Simulation summary

Crystal  Symmetry  Case  Theory  Remark  Result  observed
Li2HgSnS2Se2  Fmm2, No. 42  -  revTPSS  -  calculated minimum direct band gap 1.159 eV  -
Zr3GeO8  I-42m, No. 121  +0.8% uniaxial strain along [001]  HSE06 hybrid DFT  -  mean atomic volume 11 Å^3/atom  unstrained Zr3GeO8 (I-42m): volume 10.91 Å³/atom (diffraction)
AlGaN2  P3m1, No. 156  -  revTPSS  doubtful: it includes the strain energy of another functional's geometry  energy relative to the ordered P-3m1 structure 2.240 meV atom⁻¹  -
Cd2Zn4S5Te  P3, No. 143  -  r2SCAN meta-GGA  -  directional harmonic mean hole mass ⟨1/m_h*⟩⁻¹ 0.418 m₀  -